Computed values

Crystal & Symmetry & Functional & Result & expt. \\
\hline
monoclinic silver tellurite & P2$_1$/c & r2SCAN & E$_f$ -0.66 eV atom⁻¹ & - \\
2H delafossite copper indium oxide & - & r2SCAN+U & incompressibility 139 GPa & - \\
rhombohedral calcium hafnate & R3c & HSE06 & theoretical smallest valence-to-conduction band separation at the same k-point 6.41 eV & - \\
monoclinic magnesium tungstate & C2/m & r2SCAN & incompressibility 94 GPa & MgWO4 (wolframite, P2/c): bulk modulus = 160 GPa (powder, high-pressure x-ray diffraction) \\